Simulation summary

With PBEsol, we obtain for Pb2GeBeTe4 (Cmmm) a volume of 29.1 Å³ per atom.

With HSE06, we obtain for ZnPt$_2$Ge$_2$ (P-3m1) (4 GPa) a volume of 16.4 Å³ per atom.

Calculations on Cd$_2$SnGeBi$_4$ (Ama2) with r2SCAN yield a volume of 36.8 Å³ per atom.

Calculations on PdTa (P4/nmm) with MS-PBEl yield a volume of 16.2 Å³ per atom.

In the lab, BaCoO2 (P3121) shows a volume of 16.62 Å³/atom (diffraction). With PET-OMat-S (machine-learned potential), we obtain for BaCoO2 (P4/nmm) (remark: not the ground state) a volume of 15.6 Å³ per atom.

Calculations on InAu2Sb3 (Imm2) with PET-OMat-S (machine-learned potential) yield a volume of 28.9 Å³ per atom.

Calculations on Ni7GeSi6 (P4/mmm) with MACE-MPA-0 (machine-learned potential) yield a volume of 11.6 Å³ per atom.

Experimentally, unstrained CsPbBr3 (Pnma) has a volume of 39.66 Å³/atom (293 K, diffraction). With r2SCAN, we obtain for orthorhombic CsPbBr3 (Pnma) (-2.4% uniaxial strain along [010]) a volume of 38.2 Å³ per atom.

With r2SCAN, we obtain for Al$_2$Mo$_3$C (P4$_1$32) (biaxial ε$_∥$ = +3%, (110) plane) a volume of 13.9 Å³ per atom.

With HSE06, we obtain for Ni$_2$CoWMoSi$_4$ (C2) (4 GPa) a volume of 13.5 Å³ per atom.

With HSE06, we obtain for Pd$_4$Y$_3$As$_4$ (Immm) a volume of 19.3 Å³ per atom.

With MACE-MPA-0 (machine-learned potential), we obtain for Cu$_6$SiGe (Pmm2) (-1% uniaxial strain parallel to [100]) a volume of 12.4 Å³ per atom.

With TM, we obtain for MgGeN$_2$ (R-3m) (+1% uniaxial strain parallel to [1-100]) a volume of 9.5 Å³ per atom.

Calculations on triclinic C12H16Cl2AuN4O2 (No. 2) with HSE06+D3(BJ) yield a volume of 10.2 Å³ per atom.

With PBEsol, we obtain for AlNb$_2$N (P6$_3$/mmc) (biaxial ε$_∥$ = +2.4%, (10-10) plane) a volume of 14.1 Å³ per atom.

Calculations on WPt5 (P4/mmm) with r2SCAN yield a volume of 15.4 Å³ per atom.

Experiment gives CO2 (Pa-3) a volume of 14.82 Å³/atom (150 K, diffraction). Calculations on CO2 (P42/mnm) (started as P42/mnm) with LDA yield a volume of 12.3 Å³ per atom.

Experiment gives AlNi (Pm-3m) a volume of 11.96 Å³/atom (diffraction). Calculations on B2 AlNi (Pm-3m) with LAK yield a volume of 12.0 Å³ per atom.

Calculations on Co$_3$Fe$_2$Mn$_3$ (Pmm2) with MEAM (force field) yield a volume of 11.7 Å³ per atom.

With rVV10, we obtain for KAsSeTe (R3m) a volume of 30.2 Å³ per atom.

Measurements on Cu2GeSe3 (Cc) at ambient pressure find a volume of 21.48 Å³/atom (293 K, diffraction). Calculations on Cu$_2$GeSe$_3$ (Fdd2) (4 GPa) with PBEsol yield a volume of 20.2 Å³ per atom.

Calculations on Se$_2$S (P1) (biaxial ε$_∥$ = -3.6%, (001) plane) with r²SCAN+D3(BJ) yield a volume of 28.0 Å³ per atom.

With PET-MAD-S 1.6 (machine-learned potential), we obtain for Sn2GeSi5 (P1) a volume of 23.9 Å³ per atom.

Experimentally, Al2Au (Fm-3m) has a volume of 18.00 Å³/atom (diffraction). With TM, we obtain for fluorite-type Al$_2$Au a volume of 17.9 Å³ per atom.